Simulation summary

We ran HSE06 on rhombohedral Rh5Pb [R32] and found that its frequency of the lowest Γ-point optical mode (negative values denote imaginary frequencies) is -83.71 1/cm.

We ran LDA on rhombohedral Al5As2P3 [R3m] (biaxially strained by +1.5% in the (0001) plane) and found that its theoretical lowest direct bandgap is 1.983 eV.

We ran LDA on orthorhombic Co5Pt [Cmmm] and found that its net spin moment is 1.38 μ_B/atom.

We ran r2SCAN on trigonal NaInSnF6 [P312] (biaxially strained by +1% in the (0001) plane) and found that its frequency of the lowest Γ-point optical mode (negative values denote imaginary frequencies) is 47.34 1/cm.

When triclinic Ca2LaRuO6 [P-1] is calculated with SevenNet-l3i5+D3(BJ) (machine-learned potential) (remark: not the ground state; doubtful), the frequency of the lowest Γ-point optical mode (negative values denote imaginary frequencies) is 87.99 1/cm.

When tetragonal Ba3Hf2S7 [I4/mmm] is calculated with optB88-vdW, the ΔHf is -2.23 eV per atom.

When cubic ScCo4Zn [F-43m] (uniaxial [111] strain of +4.5%) is calculated with r2SCAN, the net spin moment is 0.97 μ_B/atom.

We ran PBEsol+DMFT on ZrPtNi4 [F-43m] (at 7.5 GPa) and found that its maximum long-time d-shell magnetic moment in the paramagnetic phase is 0.145 μB, its largest unscreened (instantaneous) d-shell local moment is 1.022 μB and its ratio of the quasiparticle effective mass to the band mass is 1.521.

When rhombohedral Pb3MgGeTe5 [R3m] is calculated with rev-vdW-DF2 (remark: doubtful: the cell isn't fully relaxed), the hole effective mass (harmonic mean over directions) is 0.119 mₑ.

When tetragonal MoRuAu [I4mm] is calculated with HSE06, the average volume per atom is 15.5 Å3/atom.

We ran HSE06 on Sc2ZrAlC [P4/mmm] and found that its mean density of states in a window of roughly ±0.2 eV centred on EF is 0.317 states/eV per atom.

When tetragonal ZrRhPtIn [I-4m2] is calculated with PBEsol, the elastic stiffness c13 is 161.0 GPa, the elastic stiffness c33 is 279.0 GPa, the elastic stiffness c44 is 76.62 GPa, the polarization-averaged intraband plasma energy is 2.013 eV, the c-axis Drude plasma frequency is 2.680 eV and the ρ0λ averaged over transport directions is 53.40 10⁻¹⁶ Ω m².

When tetragonal VMoN [P4/nmm] is calculated with MS-B86bl, the mean density of states in a window of roughly ±0.2 eV centred on EF is 0.595 states/eV per atom.

We ran PBEsol on hexagonal SrPt2Hg3 [P6/mmm] ([0001], [11-20] shear strain component = +1.12%) and found that its avg. NN distance rNN is 2.867 Å, its minimum first-shell distance around Hg is 2.755 Å and its largest Hg–ligand distance in the first coordination shell is 2.958 Å.

When hexagonal Sr2Si3Al [P-6m2] is calculated with HISS, the bulk elastic modulus is 53 GPa.

We ran LAK on orthorhombic Ba4Ir2Pt2C3N [Fmmm] and found that its mean density of states in a window of roughly ±0.4 eV centred on EF is 0.366 states/eV per atom.

We ran PET-OMat-S (machine-learned potential) on orthorhombic VRh2Pt [Ama2] and found that its ΔHf is -0.44 eV per atom.

When trigonal BaTiNb2O8 [P-3m1] (uniaxial [11-20] strain of +3%) is calculated with r2SCAN, the average Poisson strain is -1.082 %.

We ran PBEsol on tetragonal TiRh2Al3 [P4/mmm] and found that its average volume per atom is 14.1 Å3/atom.

When tetragonal InGa2AlSb4 [I-4] is calculated with r2SCAN, the S-wave velocity of the polycrystalline material is 2.418 km/s and the Debye temperature (elastic) is 255.9 K.

We ran r2SCAN+D3(BJ) on monoclinic CsRbAlInO4 [P2/m] and found that its frequency of the lowest Γ-point optical mode (negative values denote imaginary frequencies) is -63.97 1/cm, its mean clamped-ion dielectric constant is 3.786 and its orientationally averaged refractive index in the long-wavelength limit is 1.946.

When tetragonal VPd7 [I4/mmm] (uniaxial [110] strain of -1%) is calculated with HISS, the average volume per atom is 14.5 Å3/atom.

We ran optB88-vdW on hexagonal Y2ScSi6 [P6/mmm] (remark: doubtful) and found that its mean density of states in a window of roughly ±0.2 eV centred on EF is 0.580 states/eV per atom.

We ran AM05 on orthorhombic Sr4Au6GaSi [Fmm2] (remark: doubtful: it includes the strain energy of another functional's geometry) and found that its mixing energy relative to Sr2Au3Ga and Sr2Au3Si in the Pmm2 structure is -2.580 meV atom⁻¹.

When cubic KTaO3 [Pm-3m] (uniaxial [110] strain of +1%) is calculated with r2SCAN, the frequency of the lowest Γ-point optical mode (negative values denote imaginary frequencies) is -55.47 1/cm.

When tetragonal ScAu4Zn3 [P4/mmm] is calculated with HSE06 (remark: doubtful: it includes the strain energy of another functional's geometry), the ΔHf is -0.42 eV per atom.

When AgInSnTe3Se [P1] is calculated with optB88-vdW (remark: doubtful: it includes the strain energy of another functional's geometry), the ΔHf is -0.22 eV per atom.

When orthorhombic TaNbMo8 [Cmmm] (biaxially strained by +2% in the (001) plane) is calculated with LDA (remark: doubtful), the mean density of states in a window of roughly ±0.2 eV centred on EF is 0.519 states/eV per atom.

When tetragonal MgSc2Sn [P4/mmm] is calculated with WC, the theoretical band-gap energy is 0.00 eV.

We ran HSE06 on hexagonal BaAg2Sn3 [P6/mmm] and found that its elastic stiffness c33 is 103.7 GPa, its elastic stiffness c44 is 11.15 GPa, its Poisson's ratio νH in the Hill approximation is 0.326, its longitudinal wave velocity of the polycrystalline aggregate is 3.277 km/s, its S-wave velocity of the polycrystalline material is 1.666 km/s and its Debye temperature (elastic) is 185.1 K.

When triclinic Lu3CuO6 [P-1] is calculated with PBEsol, the ΔHf is -2.84 eV per atom.

When 10H-ZnS is calculated with SevenNet-l3i5 (machine-learned potential), the average volume per atom is 20.2 Å3/atom. Measurements on it find a volume of 19.76 Å³/atom (10-layer polytype, diffraction).